Calculated properties

According to LDA, 4H-ZnS in #186 (-1% [0001] uniaxial strain) has a V/N of 18.4 A^3/atom. In the lab, unstrained ZnS (4-layer polytype, P63mc) shows a volume of 19.81 Å³/atom (diffraction).
According to HISS+SOC, LaPdZnGa₂ in #22 has a V/N of 19.7 A^3/atom.
At the MS0 level, NbTiSi in #139 shows a V/N of 15.7 A^3/atom.
At the PBEsol level, Pb4SeS2Te in C2/m shows a V/N of 28.1 A^3/atom.